{"compound": "monticellite (CaMgSiO4)", "space_group": "Pnma", "method": "revTPSS", "volume per atom [A^3/atom]": 12.3, "observed": "volume 12.20 Å³/atom (diffraction)"}
{"compound": "3R-LaCuO2", "method": "PBE0", "remark": "without LO-TO splitting", "ω_max(Γ) [cm⁻¹]": 644, "observed": "highest zone-centre phonon 652 cm⁻¹ (3-layer polytype, powder, Raman)"}